Computed values

At the HSE12 level, Cu2PbGeS2Se2 [C2] (cell parameters taken from Cu2CdGeS2Se2) shows a computed E_gap of 1.53 eV.

At the rev-vdW-DF2 level, HP1-SiS2 (ε_[001] = -3.6%, uniaxial) shows an average electron effective mass of 0.60 mₑ.

According to PET-OMat-S (machine-learned potential), WTi5Al2 [P-4m2] has a volume per atom of 16.4 Å³ per atom.

According to WC, Rb4BeAsP [R3m] has a volume per atom of 36.3 Å³ per atom.

According to r²SCAN, SrHOCl [P63mc] (under biaxial strain of +0.75% in the (11-20) plane) has an energy difference ΔE with respect to the unstrained lattice of 0.291 meV/atom and an average in-plane normal stress (+ tensile, − compressive) of 0.497 GPa.

At the PBEsol level, CoAg4Al3 [R3m] (spins ferromagnetic) shows a ΔEf of -0.11 eV per atom.

At the r²SCAN level, RuNiPtAl [F-43m] shows a volume per atom of 13.5 Å³ per atom.

At the SevenNet-l3i5 (machine-learned potential) level, MnRhGa [Pnma] (remark: not the ground state) shows a ΔEf of -0.40 eV per atom.

According to vdW-DF, delafossite LaCuO2 [R-3m] (-1.5% biaxial strain in the (11-20) plane) has an average electron effective mass of 0.89 mₑ.

According to LDA, NiB4 [R-3m] (under biaxial strain of -0.8% in the (0001) plane) has a volume per atom of 7.0 Å³ per atom.

At the vdW-DF-cx level, KNaLiAu3P2 [R3m] shows a volume per atom of 21.8 Å³ per atom.

At the r²SCAN level, Hf8NiCo3 [P4/mmm] (under biaxial strain of +2.25% in the (001) plane) shows a volume per atom of 18.1 Å³ per atom.

According to PET-MAD-S 1.6 (machine-learned potential), MgBeCd2Te4 [P3m1] has a bulk modulus K of 40 GPa.

At the r2SCAN0 level, stannite Cu2HgSiTe4 [I-42m] (at 4 GPa) (remark: doubtful: the k-points may have missed a band edge, or a crossing of bands) shows a computed E_gap of 1.80 eV.

According to LDA, Cu4ZrSnS6 [Cm] (remark: doubtful: it includes the strain energy of another functional's geometry) has a ΔEf of -0.64 eV per atom.

At the PBEsol level, Na2ZnSiSe4 [I-42m] shows a static εr of 8.0.

According to PET-MAD-S 1.6 (machine-learned potential), Nb5Pb [Cmmm] has a volume per atom of 19.0 Å³ per atom.

At the PBEsol level, AgInOS [P21/c] (on the lattice of AgGaOS) shows an average nearest-neighbor distance of 2.278 Å and an average distance from the In site to its 3 nearest neighbors of 2.179 Å.

According to QSGW, delafossite ScCuO2 [R-3m] has a computed E_gap of 4.84 eV. As measured, ScCuO2 (R-3m) has an optical gap of 3.88 eV (3-layer polytype, powder, UV-vis absorption spectra).

According to r²SCAN, BeP2 [P21/c] has a volume per atom of 16.2 Å³ per atom.

At the TM level, Sr2ZrPt3Sb4 [P-4m2] (+2.4% biaxial (001) strain at constant perpendicular cell length) (remark: doubtful) shows an energy difference ΔE with respect to the unstrained lattice of 15.88 meV/atom.

At the LDA level, In2AlF6 [C2/m] shows a density of states within about 0.2 eV of the Fermi energy of 0.060 states/eV per atom.

According to SevenNet-0 (machine-learned potential), Zr2Ag2Tl3Sn [Fmmm] has a ΔEf of -0.03 eV per atom.

According to rev-vdW-DF2, ordered ScAs0.75P0.25 [Pm-3m] has a volume per atom of 19.8 Å³ per atom.